MoBO₃ in No. 167 was studied in r2SCAN+U, where its largest atomic moment equals 1.82 μB, its magnetisation equals 0.00 T and its lead of parallel spins over the best other order equals -8.9 meV per magnetic atom. V₂SiO₄ in No. 227 was studied in a test of r2SCAN+U's magnetic order (no splitting calculated) (remark: not an altermagnet), where its mean altermagnetic splitting in HSE06 equals 0.000 eV. V₆Sc₂LaSr₇O₂₄ in No. 12 was studied in r²SCAN (remark: the magnetic order is undecided), where its net moment equals 0.12 μB per atom. Be₃N₂ (beryllium nitride) in No. 62 was studied in r²SCAN, where its net moment equals 0.00 μB per atom. FeGa₃ (iron trigallide) in No. 194 was studied in r²SCAN, where its net moment equals 0.00 μB per atom. The (0001) surface of Li3LaAs2 in P-3m1 was studied in r²SCAN, where its ionization potential equals 3.33 eV. Within r2SCAN+U+rVV10, InMnAsO₅ in No. 129 is found to have an energy of formation of -1.69 eV per atom. AsF3 in Pna21 was studied in r2SCAN+rVV10, where its density equals 3.65 g/cm³ and its cohesive energy equals 3.73 eV/atom. AlScSe₃ in No. 12 (no spin) was studied in r2SCAN+rVV10, where its energy of formation equals -1.46 eV per atom. monoclinic Cu2SiS3 in Cc was studied in r²SCAN, where its volume equals 17.4 Å³ per atom. Within r²SCAN, the (03-32) surface of Ir2WO6 in P321 is found to have a surface energy of 1.81 J/m². LuCuO3 in Pbcm was studied in r2SCAN+U, where its shear modulus equals 69 GPa and its Young's modulus equals 179 GPa. Within r2SCAN+U+rVV10, SnTiO₂ in No. 166 is found to have a largest atomic moment of 0.32 μB, a magnetisation of 0.08 T, a size of the spin polarisation at Fermi level of 83 % and a lead of parallel spins over the best other order of 6 meV per magnetic atom. Within r2SCAN+rVV10, the (215) In₂Ge₂Te surface in No. 141 is found to have a surface energy of 0.63 J/m². Within r²SCAN, InGdO₂ in No. 156 is found to have an energy of formation of -2.66 eV per atom. Within HSE, ZrRa₂O₄ in No. 14 is found to have a calculated band gap of 4.72 eV. Within r²SCAN, MoAl₂O₆ in No. 14 is found to have a density of 4.49 g/cm³, an energy above competing phases of 67 meV/atom and a cohesive energy of 6.03 eV/atom. Within r2SCANh, Ta₂Pa₂Na₂O₁₁ in No. 15 is found to have a volume of 14.0 Å³ per atom. VMn₂S₄ in No. 12 was studied in r2SCAN+rVV10, where its volume equals 17.5 Å³ per atom. Bi₃RhCa₃ in No. 12 was studied in r²SCAN, where its density equals 6.46 g/cm³, its energy above competing phases equals 73 meV/atom, its cohesive energy equals 3.41 eV/atom and its states at Fermi level equals 0.49 per eV per atom. Within r²SCAN, CsAg in Pm-3m is found to have a volume of 43.6 Å³ per atom. GaCr₃Ti₃Ge₂ in No. 189 was studied in r²SCAN, where its largest atomic moment equals 2.31 μB, its magnetisation equals 0.41 T, its size of the spin polarisation at Fermi level equals 1 % and its lead of parallel spins over the best other order equals 105 meV per magnetic atom. 1T-titanium diselenide (no spin) was studied in r2SCAN+rVV10, where its volume equals 22.1 Å³ per atom. Experimentally, TiSe2 (P-3m1) has a volume of 21.60 Å³/atom (diffraction). Within r2SCAN+rVV10, CoY₂Se₂F₄ in No. 2 is found to have an energy of formation of -3.10 eV per atom.